Calculated properties

| Formula | Symmetry | Case | Functional | Remark | Result | lab value |
|---|---|---|---|---|---|---|
| tantalum vanadium nitride (Ta₂VN₃) | P6̄ | - | PET-OMat-S (machine-learned potential) | without LO-TO splitting | top optical phonon 657 cm-1 | - |
| Ru-Cu-Al compound RuCuAl₄ | P4/mmm | - | DFT-PBEsol | doubtful: it includes the strain energy of another functional's geometry | energy of formation -0.27 eV/atom | - |
| cesium oxide (Cs₂O) | R3̄m | - | DFT (LDA) | doubtful | hole mass (harmonic mean over directions) 3.787 m_e | - |
| TaNbS5 | Amm2 | at 6 GPa | PW91 | - | density of states within about 0.2 eV of the Fermi level 0.564 states/eV per atom | - |
| In₄SSe₂Te₃ | - | atomically thin sheet | DFT-PBE | doubtful | ionization energy 4.55 eV | - |
| BaB2ZrO6 | R-3 | -2% biaxial strain in the (0001) plane | PET-MAD-S 1.6 (machine-learned potential) | - | energy relative to the unstrained cell 5.939 meV/atom; mean in-plane stress, positive in tension -3.426 GPa | - |
| ordered W₀.₅Mo₀.₅ | Cmme | (100) in-plane biaxial strain of +2% | EAM (force field) | - | volume 16.2 Å³/atom | - |
| Ge₂SbGaTe₅ | P3m1 | +3% equibiaxial strain in (0001), other strain components zero | DFT (LDA) | - | energy relative to the unstrained cell 17.31 meV/atom; mean in-plane stress, positive in tension 3.222 GPa | - |
| Ta-V-Co compound TaVCo₂ | P4/mmm | - | PET-OMat-S (machine-learned potential) | without LO-TO splitting | top optical phonon 252 cm-1 | - |
| tungsten manganese boride (W₃Mn₃B₄) | Amm2 | uniaxial strain ε = +3% along [001] | DFT-PBEsol | - | volume 10.1 Å³/atom | - |
| SnSeS | - | sheet | DFT-PBEsol | doubtful | electron affinity 5.41 eV | - |
| C | R-3m | -1.2% biaxial strain in the (0001) plane | rev-vdW-DF2 | - | volume 8.8 Å³/atom | unstrained C (Fd-3m): volume = 5.67 Å³/atom (293 K, diffraction) |
| zinc-blende SiGe | F-43m | - | revPBE | - | energy relative to the P-3m1 structure -2.12 meV/atom | - |
| hcp Pd | - | strained +4.5% in shear between [11̄00] and [0001] | DFT-PBEsol | - | density of states within about 0.2 eV of the Fermi level 2.294 states/eV per atom; mean Fermi velocity 2.321 10⁵ m/s; energy relative to the unstrained cell 2.945 meV/atom; shear stress 1.402 GPa | - |
| Ba₂SbI | P3m1 | - | DFT-PBEsol | - | lowest optical phonon at the zone centre (negative if imaginary) 44.29 cm⁻¹ | - |
| GaAlPSb | P3m1 | - | DFT (LDA) | - | lattice constant a 4.049 Å; lattice constant c 6.700 Å; density 4.354 g/cm³; mean distance to the nearest neighbour 2.422 Å | - |